cadmium mercury zinc selenide (CdHgZnSe3) (space group Cm, #8), (010) slab, 4.2 Å thick layer by HSE06 => ionisation energy 6.15 eV
MnFe4Pt3Ni4 (space group Pmmm) by r²SCAN => density of states N(E) averaged over approximately EF ± 0.4 eV 0.592 states/eV per atom, spin polarization P close to the Fermi level -54.52 %, max. atomic spin moment ms 3.908 Bohr magnetons
cobalt titanium silicide (CoTi2Si2) (space group P4/mbm, #127) by PET-OMat-S (machine-learned potential) => formation energy -0.76 eV atom⁻¹
TiMo2Mn (space group F-43m), V substituting for Mn, 1 in 8 by HSE06 => substitution energy E_sub -1.98 eV
K2PbSnAs2 (space group P3m1) by PBEsol => K0 26 GPa
intermetallic Mg6Pd5Sn (space group Immm, #71), (001) slab, 13.3 Å thick layer by HISS => computed energy band gap 0.00 eV
intermetallic BaHg2 (space group Imma, #74) by LDA => density of states N(E) averaged over approximately EF ± 0.4 eV 0.633 states/eV per atom
intermetallic Sc5Co4Ga (space group P4/mmm, #123), (110) slab, 4.4 Å thick layer by HSE06 (remark: doubtful) => workfunction 3.39 eV
GaAl7As4Sb4 (space group R3, #146), neutral Al-on-Sb antisite (Al(Sb)) (next to 4 Al), 32-atom supercell by r²SCAN => average outward displacement of the defect's nearest neighbors -0.143 Å, largest displacement of a host atom 0.352 Å
NaBa4B3N6 (space group Im-3m, #229), C substituting for N (C(N)), substituted fraction x = 1/12 by HSE06 (remark: doubtful: the run may have ended in a false, metastable or unconverged electronic or spin state) => computed max. energy gap near EF 2.043 eV, computed HOMO-LUMO energy gap ΔEHL 0.000 eV, max. atomic spin moment ms 0.275 Bohr magnetons
intermetallic Ti2TaRu6Al3 (space group P-3m1, #164), (10-10) slab, 3.7 Å thick layer by HSE06 (remark: doubtful: it includes the strain energy of another functional's geometry) => specific surface energy 3.01 J/m²
calcium vanadium germanide (CaVGe3) (space group P6_3/mmc, #194), (10-10) slab, 15.9 Å thick layer by r²SCAN => density of states N(E) averaged over approximately EF ± 0.2 eV 0.312 states/eV per atom
intermetallic NiCuAl3 (space group R3m, #160), (11-20) slab, 5.5 Å thick layer by SevenNet-0 (machine-learned potential) => specific surface energy 1.20 J/m²
sodium indium bismuth iodide (NaIn2BiI6) (space group R3, #146), neutral I vacancy (V(I)) (site 1 of 2), 30-atom supercell, referenced to the pure elements by r2SCAN+rVV10 (remark: doubtful: it includes the strain energy of another functional's geometry) => energy of formation 2.35 eV
rubidium chromium selenide (RbCrSe2) (space group R-3m, #166), neutral Cr interstitial (Cr(i)), 28-atom supercell by r²SCAN => net spin magnetization integrated over the cell 21 Bohr magnetons, max. atomic spin moment ms 3.191 Bohr magnetons
intermetallic Pd2CuIn (space group I4/mmm, #139), (100) slab, 4.1 Å thick layer by PBEsol (remark: doubtful) => density of states N(E) averaged over approximately EF ± 0.2 eV 0.400 states/eV per atom
AgInS2 (space group Pna21) by PBEsol => volume 23.9 Å³ per atom [experimental value: volume 24.22 Å³/atom (diffraction)]
Bi4STe5 (space group P1), Se substituting for Te (site 5 of 5), 1 in 15 by HSE06+D3(BJ) (remark: doubtful: it includes the strain energy of another functional's geometry) => substitution energy E_sub -0.24 eV
intermetallic NbV2 (space group Fd-3m, #227), neutral H interstitial defect (H(i)), 24-atom supercell, Nb-rich conditions by r²SCAN => energy of formation -0.77 eV
Heusler TiCo2Sn (space group Fm-3m) by PBEsol => density of states N(E) averaged over approximately EF ± 0.2 eV 0.395 states/eV per atom, Fermi velocity averaged over the Fermi surface 2.808 10⁵ m/s, max. atomic spin moment ms 1.003 Bohr magnetons [experimental value: ordered moment 1.03 μB (for Co, Moment per Co)]
intermetallic LaRhGa (space group P4/nmm, #129), (100) slab, 10.7 Å thick layer by HSE12s => computed energy band gap 0.00 eV
AsSeCl (space group C2/m, #12), 2D form, 2L by HSE06+D3 => conduction-band effective mass 0.46 m_0
Ba3LaSn2O9 (space group P-3m1), In substituting for Sn, 1 in 4 by r2SCAN+SOC => density of states N(E) averaged over approximately EF ± 0.4 eV 0.679 states/eV per atom
calcium niobium nitride (Ca2NbN3) (space group Cmc2_1, #36) by r2SCAN+D3(BJ)-ATM (remark: doubtful: it includes the strain energy of another functional's geometry) => formation energy -1.45 eV atom⁻¹
FePSe (space group P21/c) by HSE06 => a-axis length 5.651 Å, cell length b 5.680 Å, lattice parameter c 5.721 Å, density 6.500 g cm⁻³, average nearest-neighbor distance ⟨dNN⟩ 2.277 Å, lattice parameter β (conventional cell) 112.7 ° [experimental value: density 6.2 g/cm³ (arsenopyrite type, 298 K, X-ray density)]
intermetallic Ba4CaZn (space group P4/mmm, #123) by r2SCAN+rVV10 => density of states N(E) averaged over approximately EF ± 0.2 eV 1.397 states/eV per atom
LaFI2, Bi substituting for La in a sheet, 1 in 9 by optB88-vdW => substitution energy E_sub 5.62 eV
platinum silicide (Pt3Si) (space group I4/mcm, #140) by r2SCAN+SOC => density of states N(E) averaged over approximately EF ± 0.4 eV 0.334 states/eV per atom
intermetallic La3Ir3Ga2 (space group P2_1/m, #11), neutral La vacancy (V(La)) (8-fold site), 32-atom supercell, referenced to the pure elements by vdW-DF-C09 (remark: doubtful: it includes the strain energy of another functional's geometry) => energy of formation 4.06 eV
ordered ZnS0.75Te0.25 (space group Cm, #8), neutral O interstitial defect (O(i)), 32-atom supercell, referenced to the pure elements by r2SCAN+D3(BJ)-ATM => energy of formation -0.30 eV
enargite-type Cu3SbS4, Al substituting for Cu (Al(Cu)) (site 2 of 2), substituted fraction x = 1/12 by HISS => density of states N(E) averaged over approximately EF ± 0.4 eV 0.052 states/eV per atom
tetragonal cerium dicarbide, (110) slab, 10.5 Å thick layer by r2SCAN+D4 => workfunction 2.48 eV [experimental value: CeC2 (I4/mmm): work function 2.49 eV]